Simulation summary

Formula & Symmetry & Case & Method & Remark & Computed band gap [eV] & experiment \\
\hline
GeSb$_4$SnTe$_8$ & #8 & - & HSE06@PBE & doubtful: the step to a band edge, which was taken from another method's bands, may not hold here & 0.24 & - \\
ordered Si$_{0.375}$Ge$_{0.625}$ & #215 & - & GW (G0W0 from PBE) & - & 0.94 & - \\
NiSe & - & (11-20) film, about 10 Å thick, with Te for the outermost Se & HSE06 & - & 0.00 & - \\
TaW (100) surface & #65 & 9.6 Å film & LDA & - & 0.00 & - \\
Cu$_2$O$_{24}$P$_6$TeTi$_3$ & #146 & - & r2SCAN & - & 0.68 & - \\
InSn & C2/m & (010) surface, 10.1 Å film & PBE & - & 0.00 & bulk InSn (phase not stated): band gap 0 eV (a metal, no gap) \\
MoO$_8$TiV$_2$ & #2 & - & PBEsol & - & 0.00 & - \\
Al$_2$BiGa$_5$O$_{12}$ & #146 & - & PBE0@PBE & - & 4.09 & - \\
BaCd$_2$Sb$_2$ (10$\bar{1}$1) surface & #164 & 3.7 Å film & PBEsol & - & 0.66 & - \\
marcasite-type ruthenium ditelluride & - & - & PBEsol & - & 0.30 & RuTe2 (Pa-3): band gap 0.39 eV (single crystal, optical absorption) \\
AlIn$_2$N$_4$Sc & - & (010)-oriented film, about 8 Å thick (on the ordered crystal's own axes), with P for the outermost N & HSEsol & - & 2.10 & - \\
Nb2W3 & C2/m & (110) surface, 8.5 Å film & PBEsol & - & 0.00 & - \\